Computed values

Cu4Bi3SbS8 (Pm) by DFT-LDA => harmonic mean of the directional hole effective masses 1.052 m₀
VCoP2 (P6_3/mmc) by MACE-MPA-0 (machine-learned potential) => lowest ω_opt(Γ) (< 0 if imaginary) 132.1 cm^-1
Mo3Nb2(100) slab (C2/m), 13.1 Å slab by PET-MAD-S 1.6 (machine-learned potential) => E_surf 2.89 J m⁻²
CoNi2Si6 (P-3m1) by DFT-LDA => density of states N(E) averaged over approximately EF ± 0.2 eV 0.182 states/eV per atom
Sn2SSe3 (P2_1/m), nanosheet, 1L by rev-vdW-DF2 => E_form -0.30 eV per atom
Al2Mo (Cmmm), Ga(Al) defect (site 2 of 3), 1-in-36 replacement by DFT-LDA (remark: doubtful: it includes the strain energy of another functional's geometry) => ΔE_sub 0.16 eV
Hg6SeTe5 (Cm) by Stillinger-Weber (force field) => average volume per atom 32.7 Å^3/atom
Bi2Sb2As3Br3 (Cm) by PBE+D3(BJ) => E_form -0.22 eV per atom
GaIn3Te2Se2(100) slab (C2), 12.2 Å slab by PET-MAD-S 1.6 (machine-learned potential) (remark: doubtful: the cells may differ in a second way, such as a distortion that only some of them made, so their differences needn't come from the stated change) => E_surf 0.13 J m⁻²
CdPb4STe4(11-20) slab (R3m), 8.8 Å slab by DFT (PBEsol) => E_surf 0.28 J m⁻²
Cd2SrBa (Fm-3m) by PBE+D3 => average volume per atom 35.7 Å^3/atom
Al5Ga2PAs6 (Cm) by PET-OMAD-S (machine-learned potential) => bulk modulus B0 68 GPa
1T-titanium diselenide, nanosheet, 5 layers thick by PBE+D3(BJ) => mean nearest-neighbour (NN) spacing 2.542 angstrom, z_max − z_min of the atomic positions 26.75 angstrom, average interlayer distance d 5.903 angstrom
α-Sn (Fd-3m), (110) surface, 9.3 Å film, hydrogen-capped by DFT (PBEsol) => slab thickness between the outermost non-H nuclei 6.816 angstrom, smallest separation between two non-hydrogen atoms 2.804 angstrom
ZnHg2STe2 (Imm2) by Stillinger-Weber (force field) => bulk modulus B0 55 GPa
Rh2BaAsP (I4mm), v(Ba)^{×} defect, 25 atoms per supercell by DFT (PBEsol) => density of states N(E) averaged over approximately EF ± 0.4 eV 0.529 states/eV per atom
ScInGa2O6 (Cm) by DFT (PBE) => average volume per atom 12.5 Å^3/atom
GaAlP2 (P3m1), v(Ga)^{×} defect (site 2 of 2), 32 atoms per supercell by TASK (remark: doubtful: the moment doesn't fit the electron count, so bands are partly filled on this k-mesh) => total magnetization of the cell 1.159 μB, largest atomic spin magnetic moment 0.224 μB
Sn2Cd2As3P (C2) by DFT-LDA => average volume per atom 26.8 Å^3/atom
BiSb3Se2Te4 (Cm) by optB88-vdW (remark: doubtful: it includes the strain energy of another functional's geometry) => E_form -0.20 eV per atom
demicheleite-(I) (BiSI) (Pnma), Te substituting for I, 1 in 8 by DFT-LDA => calculated widest band gap in the vicinity of the Fermi level 0.965 eV, calculated HOMO-LUMO gap 0.140 eV; vs experimental value: undoped BiSI (Pnma): optical gap 1.64 eV (optical absorption)
D023 zirconium trialuminide (I4/mmm) by r2SCAN meta-GGA => E_form -0.53 eV per atom; vs experimental value: formation enthalpy -196 kJ/mol (Knudsen effusion)
rutile titanium dioxide(110) slab, 9.7 Å slab by r2SCAN meta-GGA => electron affinity χ 5.95 eV; vs experimental value: TiO2 (rutile, P42/mnm): electron affinity 3.9 eV (approximate)
orthorhombic thallium iodide, nanosheet, 2 layers thick by HSE06@PBE => ionisation energy 5.51 eV; vs experimental value: TlI (Cmcm): ionisation energy 5.6 eV (photoelectric emission)